We ran DFT-r2SCAN on tetragonal BeCdSi2As4(103) (I-4) (remark: may be polar) and found that its surface energy is 0.81 J/m².
When orthorhombic NbIrGe (Pnma) is calculated with DFT-r2SCAN, the width of the hyperbolic range of photon energy is 0.00 eV, the chroma C* is 3, the lightness L* is 79, the redness a* is -1, the yellowness b* is 3 and the least plasma energy over polarisations is 1.54 eV.
When Mg2RuH6 (Fm-3m) (start: r²SCAN) is calculated with G0W0 from r2SCAN, the least direct gap by G0W0 from r2SCAN is 4.76 eV and the excess of the least direct gap over the band gap by G0W0 from r2SCAN is 0.00 eV.
We ran r2SCAN+rVV10 on Bi3Se4Br (C2/m) and found that its lattice thermal conductivity along a at 300 K by the Boltzmann equation in r2SCAN is 0.54 W/(m K), its lattice thermal conductivity along b at 300 K by the Boltzmann equation in r2SCAN is 1.41 W/(m K), its lattice thermal conductivity along c at 300 K by the Boltzmann equation in r2SCAN is 0.65 W/(m K), its free path beyond which half of the heat is carried at 300 K by the Boltzmann equation in r2SCAN is 15.2 nm, its mean lattice thermal conductivity with one isotope of each element at 300 K by the Boltzmann equation in r2SCAN is 0.85 W/(m K) and its share of the heat-carrying phonons' scattering that is by four-phonon collisions at 300 K by the Boltzmann equation in r2SCAN is 12.0 %.
When monoclinic Pd2AsSe (P2_1/c) is calculated with r2SCAN+rVV10, the volume is 17.9 Å³ per atom.
We ran DFT-HSE06 on triclinic Hf15SiO32 (P1) and found that its computed band gap with spin-orbit coupling is 5.80 eV.
We ran r2SCAN+rVV10 on M-LiTa3O8 and found that its density is 8.29 g/cm³, its energy above competing phases is -9 meV/atom and its cohesive energy is 7.20 eV/atom.
We ran r2SCAN+rVV10 on monoclinic BaAs2(010) (Pc) (remark: may be polar) and found that its surface energy is 0.65 J/m².
When monoclinic PdPtTe (P2_1/m) (nonmagnetic calculation) is calculated with r2SCAN+rVV10, the computed band gap is 0.00 eV.
We ran revTPSS on L12 TaRh3 and found that its density is 14.27 g/cm³ and its states at Fermi level is 0.47 per eV per atom.
When trirutile zinc antimonate is calculated with an optimally tuned hybrid (PBE-based), the tuned share of exact exchange at short range is 26.1 % and the spread of the Wannier function that it's tuned on is 0.82 Å².
When orthorhombic Y2ZrPd3Al3 (Amm2) is calculated with anisotropic Eliashberg theory in r2SCAN, the superconducting temperature by anisotropic Eliashberg theory in r2SCAN, with any correction for spin-orbit coupling is 2.1 K.
When monoclinic Hf3ZrN (Cm) is calculated with DFT-r2SCAN, the shear modulus is 71 GPa and the Young's modulus is 181 GPa.
We ran DFT-HSE06 on tetragonal Ag2InGaTe4 (I-4) and found that its energy of formation is -0.41 eV per atom.
We ran r2SCAN+rVV10 on rhombohedral Ir3Te8 (R-3) and found that its volume is 24.5 Å³ per atom.
When trigonal barium manganese tantalate (P-3m1) is calculated with DFT-r2SCAN, the volume is 14.0 Å³ per atom.
When wurtz-stannite Ag2CdGeS4 is calculated with harmonic phonons in HSE06 (as a correction to r2SCAN's), the mean phonon frequency by HSE06 is 182 cm⁻¹, the zero-point energy by HSE06 is 33.8 meV per atom, the lowest phonon among the waves that double the cell (negative if imaginary) by HSE06 is 29 cm⁻¹, the top of the phonon spectrum by HSE06 is 413 cm⁻¹, the root-mean-square displacement of Ge along one axis at 0 K by HSE06 is 0.0416 Å and the mean force constant of Ge by HSE06 is 259 N/m.
We ran r2SCAN's bands fitted to HSE06's (with spin-orbit coupling) on GaAlSb2 (R3m) and found that its band gap of the bands used, in HSE06 with spin-orbit coupling is 0.81 eV.
When orthorhombic La2Cu2Sn(041) (Cmmm) is calculated with DFT-r2SCAN, the surface energy is 0.81 J/m².
When cubic MgBe13 (Fm-3c) is calculated with DFT-r2SCAN, the energy of formation is 0.00 eV per atom.
When tetragonal HfAu (P4/nmm) is calculated with DFT-r2SCAN, the energy of formation is -0.58 eV per atom.
When Si2Te (Cmcm) is calculated with vdW-DF-cx, the density is 4.02 g/cm³, the energy above competing phases is 43 meV/atom and the states at Fermi level is 0.19 per eV per atom.
When rhombohedral LiRhS2 (R-3m) is calculated with DFT-r2SCAN, the density is 4.55 g/cm³, the energy above competing phases is 47 meV/atom and the cohesive energy is 4.16 eV/atom.
In experiments on GeO2 (amorphous), the shear modulus is 18.7 GPa (glass, listed for glass transition range). In experiments on GeO2 (amorphous, vitreous), the Young's modulus is 43.3 GPa (298 K). When orthorhombic germanium oxide (Fdd2) is calculated with DFT-r2SCAN, the shear modulus is 23 GPa and the Young's modulus is 54 GPa.
In the lab, Ag3P11 (Cm) shows a volume of 20.31 Å³/atom (diffraction). We ran DFT-HSE06 on Ag3P11 (Cm) and found that its volume is 20.7 Å³ per atom.
We ran r2SCAN+U with the gap of HSE06, with independent particles on orthorhombic TiVO4 (Cmmm) and found that its film's extinction coefficient k at 248 nm is 1.45 and its film's refractive index n at 248 nm is 2.85.
When trigonal Sc3Cu2Ga (P-3m1) is calculated with DFT-r2SCAN, the shear modulus is 44 GPa and the Young's modulus is 114 GPa.
We ran DFT-HSE06 on trigonal magnesium orthostannate (P-3m1) and found that its computed least direct gap is 3.72 eV.
When Nd2Ga2Ge (Cmcm) is calculated with DFT-r2SCAN (remark: 4f moments left out; the magnetic order is undecided), the net moment is 0.00 μB per atom.
When orthorhombic Sm5Pt2Te2 (Cmce) is calculated with DFT-HSE06 (remark: 4f levels left out), the computed band gap is 0.00 eV.
When tetragonal ZrGe2O6 (P4_2/mnm) (temperature: 300, grain: 20) is calculated with Boltzmann equation in r2SCAN+rVV10, the mean lattice thermal conductivity at 300 K by the Boltzmann equation in r2SCAN is 9.89 W/(m K), the lattice thermal conductivity in its worst direction at 300 K by the Boltzmann equation in r2SCAN is 9.15 W/(m K), the ratio of the best direction's lattice thermal conductivity to the worst's at 300 K by the Boltzmann equation in r2SCAN is 1.24, the mean width of the phonons, as a share of their frequency, at 300 K by the Boltzmann equation in r2SCAN is 2.22 %, the share of the lattice thermal conductivity that is tunnelling between modes at 300 K by the Boltzmann equation in r2SCAN is 7.84 % and the mean lattice thermal conductivity in r2SCAN with dispersion forces at 300 K in grains of 20 nm is 5.398 W/(m K).
We ran strained cells' stresses (r2SCAN) on hexagonal Ba2Zn2Sb2O (P6_3/mmc) and found that its longitudinal modulus, as AMSET was given it is 94 GPa.